Simulation summary

According to r2SCAN+rVV10, Sn₂Ge₃S₂Se₃ (R3m, No. 160) (uniaxial strain ∥ [0001]: -0.75%) has a volume per atom of 23.5 Å3/atom. According to SOGGA, Ra₂AsI (R3̄m, No. 166) has a volume per atom of 43.4 Å3/atom. At the hybrid DFT (HSE06) level, intermetallic Hf₂NbRu₂Cu (P4mm, No. 99) shows a volume per atom of 16.3 Å3/atom. According to r2SCAN+D3(BJ), Ir₄S₃OCl₄ (P3m1, No. 156) has a volume per atom of 18.6 Å3/atom. Measurements on PdGa (P213) find a volume of 14.68 Å³/atom (295 K, diffraction). At the DFT (r2SCAN) level, intermetallic PdGa (Pnma, No. 62) (remark: doubtful: it relaxed to a cell whose proportions differ from the given one's by over 8%) shows a volume per atom of 15.6 Å3/atom. According to r2SCAN+rVV10, BeCd₃S₂Se₂ (R3m, No. 160) (ε_biax = -0.5% in the (101̄0) plane) has a volume per atom of 23.7 Å3/atom. According to DFT-PBEsol, ordered Ga₀.₄Al₀.₆N (Imm2, No. 44) (under an applied pressure of 15 GPa) has a volume per atom of 10.1 Å3/atom. According to HSEsol+SOC, YZrIr2Al (I-4m2) (+2.4% uniaxial strain along [001]) has a volume per atom of 19.4 Å3/atom. According to SevenNet-0 (machine-learned potential), lanthanum copper oxide (La₃CuO₆) (P2/m, No. 10) has a volume per atom of 15.1 Å3/atom. At the DFT (r2SCAN) level, Li3H3N2 (Pm) shows a volume per atom of 8.1 Å3/atom. At the hybrid DFT (HSE06) level, Pb2Zn3S2Se3 (R3m) shows a volume per atom of 27.1 Å3/atom. At the DFT (r2SCAN) level, MgSbSe₂I (C2/m, No. 12) (uniaxial strain ∥ [100]: +0.8%) shows a volume per atom of 28.6 Å3/atom. According to PET-OMAD-S (machine-learned potential), intermetallic Au₂Al (P6̄2m, No. 189) (remark: doubtful: it relaxed to a cell whose proportions differ from the given one's by over 8%) has a volume per atom of 16.2 Å3/atom. According to DFT (r2SCAN), sodium lithium tantalum sulfide (Na₂LiTaS₄) (P4̄2m, No. 111) (uniaxial strain ∥ [100]: -2%) has a volume per atom of 35.5 Å3/atom. According to DFT-PBEsol, ordered Ti₀.₈Zr₀.₂ (I4/m, No. 87) has a volume per atom of 17.8 Å3/atom. According to DFT (LDA), Mo₃S₄SeTe (Cm, No. 8) (under an applied pressure of 2 GPa) has a volume per atom of 18.1 Å3/atom. In the lab, SrNb2O6 (P21/c) shows a volume of 13.18 Å³/atom (diffraction). At the DFT (r2SCAN) level, strontium niobium oxide (SrNb₂O₆) (P3̄1m, No. 162) shows a volume per atom of 14.4 Å3/atom. Measurements on CrP (Pnma) find a volume of 12.47 Å³/atom (diffraction). According to r2SCAN+rVV10, chromium phosphide (CrP) (Cmcm, No. 63) has a volume per atom of 11.6 Å3/atom. At the DFT-PBEsol level, intermetallic CoAuSn₂ (P3̄m1, No. 164) shows a volume per atom of 19.0 Å3/atom. According to SevenNet-l3i5 (machine-learned potential), tantalum nickel silicide (TaNi₂Si₃) (P4̄m2, No. 115) has a volume per atom of 14.1 Å3/atom. At the DFT-PBEsol level, TiNb2Mn3 (P4/mmm) shows a volume per atom of 13.5 Å3/atom. At the MACE-MPA-0 (machine-learned potential) level, NaICl₂ (C2/c, No. 15) shows a volume per atom of 33.8 Å3/atom. Measurements on unstrained BN (F-43m) find a volume of 5.91 Å³/atom (diffraction). At the r2SCAN+rVV10 level, r-BN (R3m) (-1% biaxial strain in the (0001) plane) shows a volume per atom of 8.6 Å3/atom. In experiments on TaO (Fm-3m) at ambient pressure, the volume is 10.50 Å³/atom (diffraction). At the DFT-PBEsol level, tantalum oxide (TaO) (R3̄m, No. 166) (under an applied pressure of 16 GPa) shows a volume per atom of 10.3 Å3/atom. According to AM05, Ti2FeCoAl8 (I4/mmm) has a volume per atom of 14.1 Å3/atom. At the r2SCAN+SOC level, PdPtAgS3 (C2/m) shows a volume per atom of 18.6 Å3/atom. As measured, GeTe (Fm-3m) has a volume of 26.81 Å³/atom (diffraction). At the r2SCAN+rVV10 level, GeTe (Cmcm) shows a volume per atom of 30.9 Å3/atom. At the SevenNet-l3i5+D3(BJ) (machine-learned potential) level, InSiS₃ (P3̄1m, No. 162) shows a volume per atom of 21.6 Å3/atom. At the hybrid DFT (HSE06) level, Cs₃TaSe₂Po₂ (Fmm2, No. 42) shows a volume per atom of 48.0 Å3/atom. According to WC, gallium aluminum phosphide (Ga₂AlP₃) (I4̄m2, No. 119) (ε_biax = +1.5% in the (001) plane) has a volume per atom of 20.9 Å3/atom. When PtSn (P63/mmc) is measured, the volume is 19.81 Å³/atom (diffraction). According to DFT-PBEsol, niggliite (PtSn) has a volume per atom of 20.0 Å3/atom. At the PBEsol+D3 level, NaSr2LaSe4 (P2/m) shows a volume per atom of 28.0 Å3/atom.